Calculated properties

WMo₃N₄ (tungsten molybdenum nitride) [P-6m2, hexagonal]
functional: LDA
volume per atom: 9.7 Å³ per atom

W3MoS12 [P4]
functional: r2SCAN
volume per atom: 25.2 Å³ per atom

germanium-I
functional: PBE
volume per atom: 24.6 Å³ per atom
measured: volume = 22.63 Å³/atom (diffraction)

Fe₃Ni₃Se₈ (iron nickel selenide) [C2/m, monoclinic], -4.5% biaxial strain in the (001) plane
functional: MACE-MPA-0 (machine-learned potential)
volume per atom: 15.9 Å³ per atom

RuRhAl₂ intermetallic [Fm-3m, cubic]
functional: PBEsol
volume per atom: 13.1 Å³ per atom

SnZn5S6 [P3m1]
functional: PBE+D3
volume per atom: 21.3 Å³ per atom

Ge₂PbSi [F-43m, cubic]
functional: PBE
volume per atom: 27.3 Å³ per atom

Ga₄SSe₃ [P3m1, trigonal]
functional: PBEsol+D3
volume per atom: 23.0 Å³ per atom

Ge₈Si₃Sn₃ [Cm, monoclinic]
functional: PBE
volume per atom: 25.5 Å³ per atom

TaNb3P4 [R-3m]
functional: r2SCAN
volume per atom: 16.2 Å³ per atom

Ge₂STe [P4/mmm, tetragonal]
functional: PBE
volume per atom: 23.9 Å³ per atom

SnSi₃ (tin silicide) [R3m, rhombohedral]
functional: PBEsol
volume per atom: 23.7 Å³ per atom

Ga4P3As [P-4m2], -1.6% biaxial strain in the (001) plane
functional: LDA
volume per atom: 19.9 Å³ per atom

ZnP₂O₆ (zinc metaphosphate) [Cc, monoclinic]
functional: CHGNet 0.3.0 (machine-learned potential)
volume per atom: 14.0 Å³ per atom
measured: volume = 13.17 Å³/atom (293 K, diffraction)

FeCoPdNi intermetallic [Pmmm, orthorhombic]
functional: vdW-DF-cx
volume per atom: 11.8 Å³ per atom

NbTi₃O₈ (niobium titanium oxide) [P2/m, monoclinic], +0.5% biaxial strain in the (010) plane
functional: PBEsol
volume per atom: 10.8 Å³ per atom